* BaZn2B2 [I4/mmm, tetragonal]: PBE density of states within about 0.2 eV of the Fermi level 0.427 states/eV per atom, shear modulus (Hill average) 32.05 GPa, Young's modulus (Hill average) 82.08 GPa, elastic constant C11 171.0 GPa, elastic constant C12 5.71 GPa, elastic constant C13 31.61 GPa
* Sn2GeSiO8 [Pm, monoclinic], under biaxial strain of +0.5% in the (001) plane: PBE hole mass (harmonic mean over directions) 1.598 m_e, energy relative to the unstrained cell 0.402 meV/atom, mean in-plane stress, positive in tension 1.455 GPa
* rutile magnesium fluoride: vdW-DF-C09 hole mass (harmonic mean over directions) 3.040 m_e
* cubic HfO2 [Fm-3m], at 16 GPa: LAK volume 10.3 Å³/atom [observed: HfO2 (Fm-3m) at ambient pressure: volume = 11.15 Å³/atom (diffraction)]
* Cd2AsI [R3m, rhombohedral], cell parameters taken from Cd2AsBr: SevenNet-l3i5+D3(BJ) (machine-learned potential) bulk modulus 38 GPa
* Cu3Au [Pm-3m], on the lattice of Ag3Au: PBEsol mean distance to the nearest neighbour 2.868 Å, mean distance from the Cu site to its 12 nearest neighbours 2.868 Å
* WTiS2Te2 [P-6m2]: PBE+D3(BJ) density 7.408 g/cm³, mean distance to the nearest neighbour 2.601 Å, lattice constant a 3.260 Å, lattice constant c 13.42 Å, mean distance from the Ti site to its 6 nearest neighbours 2.770 Å
* Ga2S2Te [I4_1md, tetragonal]: r²SCAN+D3(BJ) formation energy -0.73 eV/atom
* PdCuNiSn [F-43m, cubic]: PBE formation energy -0.09 eV/atom
* SnSc2Te4, 2D sheet: LDA electron effective mass 0.81 m_e
* RuFeS4 [P2/m], +1.5% biaxial strain in the (010) plane: SevenNet-l3i5 (machine-learned potential) volume 14.7 Å³/atom
* copper indium oxide [P4mm, tetragonal]: PBE lattice constant a 4.002 Å, lattice constant c 3.295 Å, density 6.621 g/cm³, mean distance to the nearest neighbour 2.077 Å, shortest distance from Cu to another atom 2.015 Å
* Hf2ZrSnO8 [C2/m, monoclinic]: PBEsol (remark: doubtful) hole mass (harmonic mean over directions) 0.903 m_e
* wolframite-type scandium tantalate: BLYP volume 12.2 Å³/atom
* Mn2CuCdSb2 [R3m, rhombohedral]: PET-OMat-S (machine-learned potential) formation energy 0.25 eV/atom
* MgO [F-43m]: rSCAN formation energy -2.91 eV/atom [observed: MgO (periclase, Fm-3m): formation enthalpy = -601.5 kJ/mol, or -3.117 eV/atom (298 K, assessed for consistency with phase equilibria)]
* In2SbBr [P-6m2, hexagonal]: rev-vdW-DF2 formation energy -0.23 eV/atom
* BaSrZr2O6 [Fm-3m, cubic]: TPSS (remark: doubtful: it includes the strain energy of another functional's geometry) formation energy -3.32 eV/atom
* BiSbSe3 [C2/m]: r²SCAN+D3(BJ) hole mass (harmonic mean over directions) 0.565 m_e
* CdMnSSe [Cm, monoclinic], under biaxial strain of -0.5% in the (001) plane: optB88-vdW magnetic moment 1.25 μB/atom
* Al2MoO6 [P-31m, trigonal]: PBEsol elastic Debye temperature 917.1 K
* Heusler LiAg2Sn: PBE density of states within about 0.2 eV of the Fermi level 0.240 states/eV per atom, mean Fermi velocity 11.57 10⁵ m/s, Drude plasma energy (mean over directions) 6.686 eV, resistivity times mean free path, ρλ (mean over directions) 12.68 10⁻¹⁶ Ω m²
* Ni3Pb2Se2 shandite, under biaxial strain of -1.5% in the (10-10) plane: PBEsol density of states within about 0.2 eV of the Fermi level 0.545 states/eV per atom, energy relative to the unstrained cell 2.670 meV/atom, mean in-plane stress, positive in tension -1.558 GPa
* lutetium niobate [P-4m2, tetragonal]: PBE calculated band gap 1.45 eV
* Ba2ZrTiO6 [P4/mmm, tetragonal], under biaxial strain of +1% in the (001) plane: rigid-ion Morse (force field) energy relative to the unstrained cell 2.773 meV/atom, mean in-plane stress, positive in tension 3.165 GPa
* ordered chalcopyrite zinc tin phosphide: optB86b-vdW (remark: doubtful: it includes the strain energy of another functional's geometry) formation energy -0.19 eV/atom [observed: formation enthalpy = -86.6 kJ/mol]
* LuFe4Al8 [I4/mmm, tetragonal], under 4 GPa pressure: PBEsol volume 13.6 Å³/atom [observed: LuFe4Al8 (I4/mmm) at ambient pressure: volume = 14.77 Å³/atom (diffraction)]
* Cr2Si [P-3m1, trigonal], under biaxial strain of -2.4% in the (11-20) plane: PBEsol (remark: doubtful) magnetic moment 0.50 μB/atom
* Ca4PSbO [I4mm, tetragonal]: MACE-MPA-0 (machine-learned potential) volume 24.5 Å³/atom
* Ta3Co5Si2 [P4/mbm, tetragonal]: PBE formation energy -0.39 eV/atom
* V4GaAlB4 [Cmmm, orthorhombic]: PBEsol density 5.705 g/cm³, mean distance to the nearest neighbour 2.036 Å, lattice constant a 2.991 Å, lattice constant b 10.99 Å, lattice constant c 6.090 Å, mean distance from the V site to its 6 nearest neighbours 2.228 Å
* A7 antimony, initial symmetry R-3m: PBE+D3(BJ) density 6.808 g/cm³, mean distance to the nearest neighbour 2.936 Å, lattice constant a 4.322 Å, lattice constant c 11.01 Å, shortest distance from Sb to another atom 2.936 Å [observed: density = 6.6 g/cm³ (293 K), a = 4.31 Å (trigonal)]